DFT results

Formula; Symmetry; Case; Theory; Remark; Result; measured
AlInO3; R3m, rhombohedral; -; MACE-MPA-0 (machine-learned potential); -; "Voigt–Reuss–Hill shear modulus 83.66 GPa; E_Hill 217.0 GPa; elastic stiffness constant C11 273.9 GPa; elastic stiffness constant C12 142.8 GPa; elastic stiffness constant C13 116.7 GPa; elastic stiffness constant C33 305.5 GPa"; -
(1 0 0) Ge2NiPt surface; Pmn21, orthorhombic; t_film = 7.2 Å; DFT-PBEsol; -; density of states within about 0.4 eV of the Fermi energy 0.504 states/eV per atom; -
ZGP; P-4m2, tetragonal; Si_P defect, sublattice concentration 1/16; PW91; doubtful: it includes the strain energy of another functional's geometry; ΔE_sub 1.25 eV; -
silicon(IV) sulfide; -; slab cut parallel to the (110) plane, approx. thickness 14 Å, Te instead of the outermost S; DFT-HSE06; -; calculated band-gap energy 2.50 eV; -
antifluorite dirhodium phosphide; -; -; rSCAN; -; density of states within about 0.4 eV of the Fermi energy 0.314 states/eV per atom; -
ordered Cd0.2Zn0.8Se; Cm, monoclinic; neutral Cd_Zn defect (site 2 of 4), 30-atom simulation cell, with respect to the elemental phases; PBEsol+D3(BJ); doubtful: it includes the strain energy of another functional's geometry; ΔEf 0.16 eV; -
ThCr2Si2-type Ir2Si2Y; -; neutral Va_Y defect, 25-atom simulation cell, with respect to the elemental phases; DFT (LDA); -; ΔEf 4.56 eV; -
(1 1 0) B2 CoTi surface; -; t_film = 12.7 Å; vdW-DF2; -; "density of states within about 0.2 eV of the Fermi energy 0.864 states/eV per atom; spin polarisation in the vicinity of the Fermi level 32.82 %; highest spin moment of any atom 0.839 Bohr magnetons"; -
(1 1 0) rock salt muriate of potash surface; Fm-3m, cubic; t_film = 6.8 Å; DFT-PBE; -; ionisation energy 5.64 eV; KCl (Fm-3m): ionisation energy = 8.6 eV (slow-electron absorption)
Ce2Cu3Zn; Cm; (010) surface, 4.4 Å film; DFT-PBEsol; -; specific surface energy 1.40 J m-2; -
(10-10) wurtzite zinc(II) selenide surface; -; t_film = 3.4 Å; DFT-PBEsol; -; specific surface energy 0.31 J m-2; ZnSe (F-43m): surface energy = 0.6 J/m² ((110) face, fracture energy, fracture experiments)
(0 1 0) Pd3Rb2Se4 surface; Fddd, orthorhombic; t_film = 8.3 Å; PET-OMAD-S (machine-learned potential); -; specific surface energy 0.70 J m-2; -
lanthanum hexaboride; Pm-3m, cubic; -; DFT-PBEsol; -; density of states within about 0.4 eV of the Fermi energy 0.129 states/eV per atom; -
WMo; Cmmm; (010) surface, 9.0 Å film; DFT (LDA); -; workfunction 5.02 eV; -
AlAsGaIn2P3; Pmm2, orthorhombic; -; DFT-PBE; -; bulk modulus K 65 GPa; -
(0 1 0) titania surface; Pnma, orthorhombic; t_film = 7.5 Å; DFT-PBEsol; -; "average nearest-neighbor distance 1.807 Å; distance between the top and bottom atomic planes of the slab 6.006 Å; minimum nearest-neighbour distance 1.801 Å"; -